DFT results

Si<sub>2</sub>CGe (R3m) by GFN1-xTB (tight binding) => density of states within about 0.4 eV of the Fermi level 0.135 states/eV per atom
Nb<sub>3</sub>TaBi<sub>2</sub>Ge<sub>4</sub>Sb<sub>2</sub> (I4mm) by r2SCAN => density of states within about 0.4 eV of the Fermi level 0.263 states/eV per atom
InGaSe2 (P63mc), sheet, 1 layer by PBE+D3(BJ) => energy of formation -0.43 eV per atom
KNaH2 (P4/mmm), (110) surface, 15.4 Å film by PBEsol => theoretical band gap 2.54 eV
CoGa3 (P42/mnm), (100) surface, 9.4 Å film by PBE => mean distance to the nearest neighbour 2.382 Å, distance between the film's outermost nuclei 8.188 Å, shortest distance between two atoms 2.317 Å
RbSn2AsBr2 (P-6m2), S substituting for Br, 1 in 8 by HSE06 => theoretical gap between filled and empty levels 0.000 eV
SnGe7SSe7 (Pm), neutral Ge interstitial, 32-atom cell by HSEsol (remark: doubtful: the step to a band edge, which was taken from another method's bands, may not hold here) => theoretical gap between filled and empty levels 0.000 eV
Si2GeSn (P-6m2), Pb substituting for Sn, 1 in 8 by r2SCAN => substitution energy 0.62 eV
(11-20) AlSrGeH surface (P3m1), film 8.5 angstroms in thickness by optB88-vdW (remark: doubtful: it includes the strain energy of another functional's geometry) => surface energy 0.96 J/m²
(11-20) AlIn<sub>2</sub>P<sub>2</sub>As surface (P3m1), film 6.2 angstroms in thickness by HSE06@PBE => electron affinity 4.42 eV
(001) MgTe surface (Fm-3m), film 9.0 angstroms in thickness by PBE+D3 (remark: doubtful: it includes the strain energy of another functional's geometry) => surface energy 0.47 J/m²
ScTlS<sub>2</sub> (P6<sub>3</sub>/mmc), Sn-on-Sc substitution, +1% biaxial strain in the (0001) plane, 1/8 doping by HSE03 => theoretical gap between filled and empty levels 0.000 eV
Rh<sub>3</sub>Ni<sub>2</sub>Y (Cmmm) by PBEsol => density of states within about 0.4 eV of the Fermi level 1.332 states/eV per atom
ordered InAs<sub>0.25</sub>Sb<sub>0.75</sub> (Amm2) by r2SCAN => lattice constant a 4.557 Å, lattice constant b 9.124 Å, lattice constant c 12.90 Å, density 5.568 g/cm³, mean distance to the nearest neighbour 2.748 Å, mean distance from As to its 4 nearest neighbours 2.708 Å
CoNi3Si8 (Pm-3m), neutral Ni vacancy, 24-atom cell by PBEsol => density of states within about 0.4 eV of the Fermi level 0.271 states/eV per atom
B33 ZrNi (Cmcm), (010) surface, 9.9 Å film by PBE => work function 3.55 eV
(11-20) BiAgPI surface (R3m), film 4.1 angstroms in thickness by PBEsol => theoretical smallest direct gap 0.936 eV
Ti<sub>2</sub>LaKO<sub>6</sub> (P4/mmm), neutral vacant Ti site, 40-atom simulation cell by vdW-DF (remark: doubtful: the moment doesn't fit the electron count, so bands are partly filled on this k-mesh) => net spin moment of the cell 2.724 μB, largest spin moment on one atom 0.547 μB
Sn<sub>2</sub>GeSiO<sub>8</sub> (Cmm2), neutral O self-interstitial, 48-atom simulation cell by HSE06@PBE => theoretical widest gap near the Fermi level 3.477 eV, theoretical gap between filled and empty levels 3.477 eV
Ni (Fm-3m) by PBE => volume 10.9 Å³ per atom [experimental value: volume = 10.94 Å³/atom (293 K, diffraction)]
(110) B3 AlAs surface, film 14.1 angstroms in thickness by HSE06@PBE => theoretical band gap 1.46 eV [experimental value: bulk AlAs (cubic, F-43m): band gap = 2.16 eV (indirect)]
SnCs<sub>2</sub>BrCl<sub>2</sub>I<sub>3</sub> (Cm) by PBE (remark: doubtful) => hole mass (harmonic mean over directions) 0.835 m_e
Ag<sub>3</sub>Mg<sub>2</sub>Li (P-3m1) by PBE => energy of formation -0.25 eV per atom
Pt<sub>2</sub>YSi<sub>2</sub> (P4/nmm), neutral vacant Pt site (5-fold site), vs. pure elements, 30 atoms/cell by PBEsol => defect formation energy 3.14 eV